DFT results

monoclinic Cu₆RuV₈ReO₃₂ [C2/m]; r2SCAN+U+rVV10; average volume per atom 10.4 A^3/atom
monoclinic Cs₂ZnHfS₄ [C2/c]; r2SCAN+rVV10; average volume per atom 30.1 A^3/atom
AuAs [P42/mmc]; r²SCAN; average volume per atom 24.2 A^3/atom
monoclinic LaNi₂In₂ [C2/m]; PBEsol; average volume per atom 19.9 A^3/atom
tetragonal LiAlSi₂N₄ [I4̄]; r²SCAN; average volume per atom 9.6 A^3/atom
Th3Pt3Sb4 [I-43d]; r²SCAN; average volume per atom 24.5 A^3/atom
monoclinic ordered Ba₀.₅Sr₁.₅Ge [P2₁/m]; r²SCAN; average volume per atom 35.1 A^3/atom
monoclinic Ag₂MgHfO₄ [P2/m]; r²SCAN; average volume per atom 13.6 A^3/atom
trigonal Li₅GeS₂ [P3̄m1]; r2SCAN+rVV10; average volume per atom 15.9 A^3/atom
LuReC2 [P63/mmc]; r²SCAN; average volume per atom 11.5 A^3/atom
monoclinic Sc₃Hf₂Pt₂Cu₃Sn₅ [C2]; r²SCAN; average volume per atom 20.5 A^3/atom
tetragonal Co₁₁Ni₂In [P4/nmm]; r²SCAN; average volume per atom 11.9 A^3/atom
hexagonal ZrMoN₂ [P6₃/mmc]; r²SCAN; average volume per atom 10.9 A^3/atom
Mg [P-6m2]; r2SCAN+rVV10; average volume per atom 23.6 A^3/atom [experiment: Mg (P63/mmc): volume = 23.79 Å³/atom (diffraction)]
Sc4Ti20N13 [C2/m]; r²SCAN; average volume per atom 12.4 A^3/atom
monoclinic NaGaH₃ [P2₁/c]; r²SCAN; average volume per atom 13.3 A^3/atom
trigonal Ni₆GaTe₈Br₃ [P3̄m1]; r2SCAN+rVV10; average volume per atom 25.5 A^3/atom
cubic Mn₂WAl [Fm3̄m]; r²SCAN; average volume per atom 14.3 A^3/atom
orthorhombic PbHfO₄ [Cmmm]; r²SCAN; average volume per atom 13.3 A^3/atom
tetragonal YCoSi₃ [I4mm]; r²SCAN; average volume per atom 15.5 A^3/atom
orthorhombic CsNbTeO₆ [Imma]; r²SCAN; average volume per atom 15.3 A^3/atom
orthorhombic In₁₈MoN₂₀ [Pmn2₁]; r²SCAN; average volume per atom 15.8 A^3/atom
cubic IrSbTe [P2₁3]; r2SCAN+rVV10; average volume per atom 22.1 A^3/atom
monoclinic MoTeO₆ [Pc]; r²SCAN; average volume per atom 12.1 A^3/atom
tetragonal AgNbF₆ [P4₂/mcm]; PBEsol; average volume per atom 14.7 A^3/atom
monoclinic BiWSbO₆ [C2]; r²SCAN; average volume per atom 14.1 A^3/atom
monoclinic Li₂Si₆O₁₃ [P2₁/c]; r²SCAN; average volume per atom 12.8 A^3/atom
TaNb2Bi [P4/nmm]; r2SCAN+rVV10; average volume per atom 21.1 A^3/atom
Na6Ca4(O2)(SO4)6 [P1]; r²SCAN; average volume per atom 12.6 A^3/atom
trigonal Rh [P3̄1m]; r²SCAN; average volume per atom 14.8 A^3/atom [experiment: Rh (Fm-3m): volume = 13.75 Å³/atom (diffraction)]
rhombohedral KSc₂HfTaN₅ [R3m]; r2SCAN+rVV10; average volume per atom 12.3 A^3/atom
triclinic CmZn₁₅GaGe₁₅As₂₄P₈ [P1]; r²SCAN; average volume per atom 22.1 A^3/atom